compound & space group & case & functional & remark & result & experimental value \\
\hline
zircon dysprosium orthovanadate & - & with r2SCAN cell and atomic positions & r2SCAN with independent particles and HSE06's gap, where absorption reaches 1 per μm & 4f levels left out & theoretical E$_{g}$ (optical) 4.84 eV & band gap 3.65 eV (powder, diffuse reflectance) \\
alpha-manganese(II) molybdate & - & - & r²SCAN & - & average volume per atom 14.2 Å^3/atom & volume 14.23 Å³/atom (diffraction) \\
bismuth orthogermanate & I-43d, No. 220 & - & r2SCANh & - & elastic constant C$_{33}$ 122 GPa; elastic constant C$_{44}$ 45.3 GPa; elastic constant C$_{66}$ 45.3 GPa & C44 43.6 GPa (single crystal, 298 K) \\
KV$_{4}$O$_{10}$ & Cmcm, No. 63 & - & DFT-LDA & the same as without the splitting, since it is a metal in LDA & highest Γ-point phonon frequency including LO-TO splitting 1071 1/cm & - \\